Formula & Space group & Case & Theory & Remark & Result & measured \\
\hline
tetragonal praseodymium magnesium germanide PrMgGe & P4/nmm & - & r²SCAN & - & density 5.46 g/cm³; N(E$_{F}$) 0.371 per eV per atom & - \\
tetragonal thorium iridium phosphide ThIrP & I4$_{1}$md & - & r²SCAN & - & ΔH$_{f}$ -1.4 eV atom⁻¹ & - \\
orthorhombic barium aluminum silicide Ba$_{3}$Al$_{2}$Si$_{2}$ & Immm & - & r²SCAN & - & total magnetic moment per atom 0.0 Bohr magnetons per atom & - \\
fcc Th & - & (210) face & PBE & - & E$_{surf}$ 1.3 J/m^2 & - \\
fcc YH$_{2}$ & - & - & r²SCAN & - & cell volume per atom 12 Å³/atom & volume = 11.71 Å³/atom (diffraction) \\
YBi2O4Cl & P4/mmm & - & r²SCAN+D4 & - & cell volume per atom 17 Å³/atom & volume = 16.46 Å³/atom (diffraction) \\
4H-SiC, doped with 10^17.2 cm⁻³ Al, grown at 1200 °C with anion share 1 & - & - & HSE06 defect energies in mass action & an upper limit & compensating charge density (log10 of the value in cm⁻³) 12 & - \\
arsenic-doped WSe$_{2}$ with a dopant concentration of 10^17.1 cm⁻³, annealed at 425 °C after growth at 1100 °C, an anion share of 0.15 and a hydrogen partial pressure of 10^−3.5 bar & - & - & VASP (PBEsol with hybrid band edges) & - & log₁₀ of the hole density in cm⁻³ 16.44; acceptor level above the valence band maximum 0.189 eV; dopant chemical potential relative to saturation -0.958 eV & - \\
Rh4Ge5 & P-4c2 & interstitial H & r²SCAN & - & H–host binding energy for a single guest atom -0.51 eV; lattice volume expansion due to a single hydrogen interstitial 2.4 Å³; change in the cell's net magnetic moment due to a single hydrogen interstitial 0.00 μ_B & - \\
trigonal Th$_{2}$N$_{2}$S & P$\bar{3}$m1 & (01$\bar{1}$2) face & r²SCAN+rVV10 & - & E$_{surf}$ 1.3 J/m^2 & - \\
cubic LiRhO$_{2}$ & - & (100) face & r²SCAN & - & ionization energy 4.1 eV & - \\
tetragonal strontium oxide SrO$_{2}$ & I4/mmm & - & HSE06 & - & calculated minimum vertical gap between the valence and conduction bands 4.68 eV & - \\
HfO2: polar orthorhombic HfO2 with 1 La, 1 O and 1 Ta added, and 2 Hf removed, in charge state −2, structure 781b51 & - & - & r²SCAN & - & energy relative to the starting structure -0.21 eV & - \\
rhombohedral LaHBr & R$\bar{3}$m & - & vdW-DF-cx & - & density 5.10 g/cm³; ΔE vs. competing phases -18 meV atom⁻¹; N(E$_{F}$) 0.20 per eV per atom & - \\
rhombohedral lead tantalum oxide Pb$_{3}$Ta$_{4}$O$_{13}$ & R3m & Tl dopant on a Pb site & the study of a defect (r²SCAN, against HSE06's band edges) & - & energy of formation of the defect with the Fermi energy at the gap centre, in the growth limit that favours it 0.22 eV; defect emission peak energy 2.11 eV; classical capture barrier 1.40 eV & - \\
Ag$_{3}$Pd/Ag(111) slab strained by −1% and held at 200 °C & - & - & RPBE harmonic vibrations & - & M-CO stretch of top-site CO 402 cm-1 & - \\
SnSe, doped with 10^19.75 cm⁻³ Li, grown at 500 °C with anion share 1 & - & - & VASP (PBEsol) & - & log₁₀ of the hole density in cm⁻³ 20.16; acceptor level above the valence band maximum 0.00087 eV; log₁₀(solubility/cm⁻³) 20.44; dopant chemical potential relative to saturation -0.186 eV & - \\
orthorhombic LaAl$_{6}$ intermetallic & Cmmm & - & PBEsol & - & density 3.64 g/cm³; N(E$_{F}$) 0.53 per eV per atom & - \\
orthorhombic BeZnPoTe & Pmn2$_{1}$ & - & r²SCAN+rVV10 & - & density 6.45 g/cm³; ΔE vs. competing phases 37 meV atom⁻¹; energy of cohesion 2.96 eV atom⁻¹ & - \\
trigonal yttrium aluminum germanide YAl$_{2}$Ge$_{2}$ & P$\bar{3}$m1 & - & r²SCAN & - & total magnetic moment per atom 0.0 Bohr magnetons per atom & - \\
NiIn2 & I4/mcm & - & r²SCAN & - & density 8.62 g/cm³; ΔE vs. competing phases 55 meV atom⁻¹; energy of cohesion 3.29 eV atom⁻¹; N(E$_{F}$) 0.45 per eV per atom & - \\
tetragonal ScCu$_{2}$GeSi & P4/mmm & - & r²SCAN & - & cell volume per atom 15 Å³/atom & - \\
LaAgO2 & R-3m & - & BEEF-vdW & - & calculated band gap E$_{g}$ 2.9 eV & - \\
orthorhombic YIr intermetallic & Cmcm & (111) face & r²SCAN+rVV10 & - & vacuum work function 4.0 eV & - \\